compound & symmetry & system & theory & remark & result & expt. \\
\hline
WRu2Co & Pmm2, #25 & - & SevenNet-l3i5 (machine-learned potential) & - & formation energy from the elements 0.0 eV per atom & - \\
Sc2MnTeO8 & Cmmm & spins alternating (001) planes & DFT (r2SCAN) & - & ρ 4.918 g/cc; average nearest-neighbor distance ⟨d_NN⟩ 1.926 angstrom & - \\
VNi & Amm2, #38 & - & MEAM (force field) & without LO-TO splitting & highest optical phonon frequency at Γ 376 cm-1 & - \\
Al2TaC2 & Immm, #71 & - & HISS & - & average volume per atom 12 A^3/atom & - \\
Ba2Bi2S7 & Imma, #74 & - & DFT (r2SCAN) & - & ρ 4.803 g/cc; average nearest-neighbor distance ⟨d_NN⟩ 2.627 angstrom; lattice parameter a 10.99 angstrom; b 11.21 angstrom; lattice parameter c 10.30 angstrom; mean distance between the S site and its first-shell neighbors 2.609 angstrom & - \\
Nb3Co4Ge4 & Immm & - & PET-OMat-S (machine-learned potential) & - & modulus of rigidity (Hill average) 85.15 GPa; Young's modulus (Voigt–Reuss–Hill average) 221.9 GPa; ν_H 0.303; isotropic aggregate V_P 5.911 km s⁻¹; S-wave velocity of the polycrystalline material 3.144 km s⁻¹; elastic Debye temperature θ_D 432.9 K & - \\
cubic antiperovskite Ca3GeO & Pm-3m, #221 & +2% (001) biaxial strain & PET-OMAD-S (machine-learned potential) & - & average volume per atom 21 A^3/atom & unstrained Ca3GeO (Pm-3m): volume 21.14 Å³/atom (diffraction) \\
V3S2Te4 & P3m1 & spins alternating (11-20) planes & DFT-LDA & - & mean density of states in a window of roughly ±0.4 eV centred on E_F 0.940 states/eV per atom; highest spin magnetic moment among all atomic sites 0.005 μ_B & - \\
NbTaGe & I4/mmm, #139 & - & DFT (PBEsol) & - & average volume per atom 17 A^3/atom & - \\
Y2Ga4ScAlN8 & Amm2, #38 & - & DFT (r2SCAN) & - & median energy of optical transitions 6.449 eV & - \\
ZnGeSi2N4 & I-4 & - & DFT (r2SCAN) & - & average volume per atom 11 A^3/atom & - \\
Co3B2 & Imma, #74 & - & DFT (PBEsol) & - & net magnetization 0.1 μ_B/atom & - \\
ordered Hf0.2Ti0.8N & I4/mmm, #139 & - & hybrid DFT (HSE06) & - & bulk modulus 296 GPa & - \\
InB3P4 & P-4m2 & - & PBEsol+D3 & - & mean density of states in a window of roughly ±0.2 eV centred on E_F 0.076 states/eV per atom & - \\
HfCoC2 & P4/nmm, #129 & - & DFT (PBEsol) & - & mean density of states in a window of roughly ±0.2 eV centred on E_F 0.445 states/eV per atom & - \\
LaMn3O4 & Pm-3n, #223 & - & HSEsol & - & calculated electronic band gap 0.0 eV & - \\
C5H3BrN2Se2 & P1, #1 & at a pressure of 4 GPa & r²SCAN+D3(BJ)-ATM & - & orientationally averaged effective hole mass (harmonic average) 1.308 mₑ & - \\
TaVPd & P4mm, #99 & - & WC & - & mean density of states in a window of roughly ±0.2 eV centred on E_F 0.931 states/eV per atom & - \\
Ag2CdSnSTe3 & P1, #1 & - & hybrid DFT (HSE06) & - & total energy minus that of the Cm configuration in which 67% of pairs are unlike -6.111 meV atom⁻¹ & - \\
Ag9InSn2 & P-6m2, #187 & +3% (0001) biaxial strain & DFT (r2SCAN) & - & strain component in the direction normal to (0001) -2.660 % & - \\
CdTiN2 & Pna21, #33 & constrained to the ZnTiN2 lattice & DFT (r2SCAN) & - & calculated smallest direct gap 3.249 eV & - \\
Na2FeBr4 & Cmmm, #65 & up-up-down magnetic order & HSEsol & - & highest spin magnetic moment among all atomic sites 3.632 μ_B & - \\
URh2Si2 & I4/mmm, #139 & +1.2% (110) biaxial strain & SevenNet-l3i5 (machine-learned potential) & - & average volume per atom 17 A^3/atom & unstrained URh2Si2 (I4/mmm): volume 16.08 Å³/atom (diffraction) \\
C12H12F12 & P-1 & - & optPBE-vdW & - & electron effective mass m* 2.30 mₑ & - \\
Hf4NbCrN6 & Amm2 & - & hybrid DFT (HSE06) & - & net magnetization 0.3 μ_B/atom & - \\
AgNCO & Pm, #6 & - & sX-LDA & - & calculated electronic band gap 3.2 eV & - \\
Zr3SiP & Cmcm, #63 & - & PET-OMat-S (machine-learned potential) & - & average volume per atom 20 A^3/atom & - \\
Cr8Ta & I4/mmm, #139 & - & MACE-MPA-0 (machine-learned potential) & - & lowest zone-center optical phonon frequency (negative if imaginary) 115.1 cm-1 & - \\
InAu2Sb3 & Imm2, #44 & - & r²SCAN+D3(BJ) & - & mean density of states in a window of roughly ±0.2 eV centred on E_F 0.430 states/eV per atom & - \\
Ag2CdSiSe2Te2 & Fmm2, #42 & +2% (001) biaxial strain & hybrid DFT (HSE06) & - & average volume per atom 29 A^3/atom & - \\
TiCo2NiSi4 & Pm, #6 & - & SevenNet-0 (machine-learned potential) & - & modulus of rigidity (Hill average) 39.85 GPa; Young's modulus (Voigt–Reuss–Hill average) 110.2 GPa; ν_H 0.383; isotropic aggregate V_P 6.209 km s⁻¹; S-wave velocity of the polycrystalline material 2.709 km s⁻¹; elastic Debye temperature θ_D 388.6 K & - \\
NbV5C2As2 & Amm2 & - & DFT (PBEsol) & - & average volume per atom 12 A^3/atom & - \\